Relaxed structures from a DFT study of Al on Ge's site in GeSe (Pnma)

They can include metastable forms and reference structures, such as a clean host or a free molecule. Learned potentials proposed many of the starting structures, and made any amorphous part.

A periodic cell (AlGe23Se24, charge -1), relaxed in r2SCAN+rVV10 with forces of up to 0.14 eV/Å left:
48
Lattice="0 -3.7969 -9.0978 0 -11.3908 0 -10.9665 0 -4.5489" pbc="T T T"
Ge -9.768 -10.38 -13.071
Ge -9.745 -6.636 -13.085
Al -10.062 -14.205 -12.911
Se -9.411 -12.282 -11.411
Se -9.305 -8.493 -11.394
Se -9.395 -4.735 -11.415
Ge -6.9 -12.292 -10.899
Ge -6.868 -4.657 -10.919
Ge -6.786 -8.486 -10.848
Se -7.129 -10.405 -9.177
Se -7.085 -6.562 -9.186
Se -7.144 -2.794 -9.195
Se -3.448 -12.442 -9.093
Se -3.747 -8.59 -9.082
Se -3.474 -4.76 -9.025
Ge -9.631 -10.41 -8.702
Ge -9.581 -6.586 -8.724
Ge -9.636 -2.836 -8.671
Ge -4.036 -10.571 -7.473
Ge -4.047 -6.654 -7.412
Ge -4.005 -2.883 -7.42
Se -9.368 -12.322 -6.997
Se -9.343 -8.493 -7.022
Se -9.325 -4.712 -6.984
Se -1.642 -10.463 -6.7
Se -1.664 -6.684 -6.626
Se -1.62 -2.919 -6.577
Ge -6.867 -4.691 -6.289
Ge -6.944 -12.225 -6.224
Ge -6.923 -8.526 -6.23
Ge -1.375 -12.366 -4.993
Ge -1.455 -8.577 -4.976
Ge -1.472 -4.839 -4.745
Se -7.604 -10.385 -4.618
Se -7.288 -6.596 -4.619
Se -7.275 -2.799 -4.616
Se -3.867 -12.364 -4.484
Se -3.937 -8.644 -4.466
Se -3.996 -4.813 -4.549
Ge -4.202 -6.706 -2.805
Ge -4.16 -2.909 -2.831
Ge -4.088 -10.524 -2.718
Se -1.71 -6.67 -2.372
Se -1.688 -2.91 -2.354
Se -1.519 -10.483 -2.32
Ge -1.321 -4.789 -0.717
Ge -0.871 -8.755 -0.624
Ge -0.891 -0.808 -0.605
